Simulation summary

Calculations on Ruddlesden-Popper Sr2TiO4 in I4/mmm (+0.5% biaxial strain in the (001) plane) with vdW-DF-cx yield a computed direct band gap of 2.151 eV.
Calculations on Fr2NaLiSe2 in P-4m2, #115 (+3% uniaxial strain along [100], other dimensions held) with DFT-HSE06 yield a computed direct band gap of 2.635 eV, a median optical transition energy E_med of 6.373 eV, an E_strained − E_unstrained of 2.487 meV/atom and a uniaxial stress σ (positive in tension) of 0.868 GPa.
With HSE06+D3(BJ), we obtain for N (elemental nitrogen) in P-1, #2 a computed direct band gap of 9.217 eV and a direction-averaged hole mass mh (harmonic mean) of 4.895 m₀. In experiments on N2 (Pa-3), the optical gap is 8.5 eV (film, 6 K, VUV absorption).
Calculations on GaAl3P2Sb2 in Amm2, #38 with r²SCAN+D3(BJ) yield a computed direct band gap of 0.830 eV.
Calculations on CaAg2S2 in P-3m1, #164 (at 20 GPa) with TASK yield a computed direct band gap of 2.193 eV.
With r²SCAN0, we obtain for stannite AZTS a computed direct band gap of 2.313 eV.
Calculations on C10H12N2 in Cc, #9 with r²SCAN0 yield a computed direct band gap of 4.827 eV.
Calculations on AlGaS2Se in Cmc21, #36 (+0.8% biaxial strain in the (010) plane) with HSE06+D3 yield a computed direct band gap of 3.377 eV, a direction-averaged hole mass mh (harmonic mean) of 0.879 m₀, an E_strained − E_unstrained of 1.231 meV/atom and a mean in-plane stress σ∥ (positive = tensile) of 1.351 GPa.